Computed values

hexagonal dinickel silicide
functional: DFT-r2SCAN
cell volume per atom: 10.6 A^3/atom
experimental value: volume 10.22 Å³/atom (diffraction)